Li3CaMnN3 (R-3): theory against experiment

Lattice constant c: calculated: DFT (PBE) 18.51 Å | measured: 18.56 Å (single crystal, 295 K, single-crystal X-ray diffraction)
Band gap: calculated: HSE06 hybrid DFT 2.75 eV; r2SCAN meta-GGA 1.47 eV; DFT (PBEsol) 0.86 eV; r²SCAN+rVV10 1.45 eV; DFT (PBE) 0.94 eV | measured: 1.19 eV (powder, diffuse reflectance)
Lattice constant a: calculated: DFT (PBE) 5.719 Å | measured: 5.744 Å (single crystal, 295 K, single-crystal X-ray diffraction)